According to r2SCAN, BiPb$_{2}$Eu$_{3}$Li$_{3}$ in P-6m2 (remark: the magnetic order is undecided) has a magnetic moment per atom of 2.34 μB per atom.
At the r2SCAN level, Ga$_{5}$Fe$_{11}$Mn$_{4}$ in P4/m shows a magnetic moment per atom of 1.99 μB per atom.
According to PBE with independent particles and HSE06's gap, where absorption reaches 1 per μm, Er$_{4}$Ba$_{3}$O$_{9}$ in R3 (gap: HSE06, wavelength: 589, thickness: 500) has an absorption onset (α = 1 μm⁻¹) of 5.28 eV.
According to r2SCAN+rVV10, Tl4HgTe3 in Iba2 has a mass density of 8.94 g/cc, a decomposition energy ΔE$_{d}$ (compound minus competing phases) of 4 meV atom⁻¹ and a cohesive energy of the solid of 2.50 eV atom⁻¹.
According to r2SCAN+rVV10, BeHF in Cmc2$_{1}$ has a magnetic moment per atom of 0.00 μB per atom.
At the PBE level, triiron aluminide in Pm-3n shows a formation enthalpy of -0.14 eV atom⁻¹. Experimentally, Fe3Al (Fm-3m) has a formation enthalpy of -78 kJ/mol (assessed experimental data).
According to PBE0, Sr2Sm2Zr3F22 in C2/m has a volume per atom of 20.2 Å³/atom.
At the r2SCAN+rVV10 level, NbS3-I in P-1 shows a formation enthalpy of -0.95 eV atom⁻¹.
At the PBE level, Al$_{4}$Pt$_{4}$Nd$_{3}$ in Immm shows a volume per atom of 20.2 Å³/atom.
According to r2SCAN+rVV10, Sr$_{2}$BaBr$_{6}$ in I4/mmm has a formation enthalpy of -2.44 eV atom⁻¹.
At the r2SCAN level, CrK$_{2}$O$_{3}$ in Cmc2$_{1}$ shows a mass density of 2.72 g/cc, a decomposition energy ΔE$_{d}$ (compound minus competing phases) of 53 meV atom⁻¹ and a cohesive energy of the solid of 4.31 eV atom⁻¹.
According to r2SCAN+U, FeMn$_{2}$LiF$_{8}$ in P-1 has a maximum local moment m$_{max}$ of 4.23 μB, a μ$_{0M}$ of 0.44 T and an E(lowest non-FM order) − E(FM) of -50 meV per magnetic atom.
According to r2SCAN, Mg2AlSi2N5 in P21 has a formation enthalpy of -1.39 eV atom⁻¹.
At the r2SCAN level, VMgO$_{2}$ in R-3m shows a mass density of 4.67 g/cc, a decomposition energy ΔE$_{d}$ (compound minus competing phases) of 12 meV atom⁻¹ and a cohesive energy of the solid of 5.62 eV atom⁻¹.
At the PBE level, CrOsB8 in P21212 shows a magnetic moment per atom of 0.00 μB per atom.
According to r2SCAN, MoNbTi in P3m1 has a volume per atom of 16.7 Å³/atom.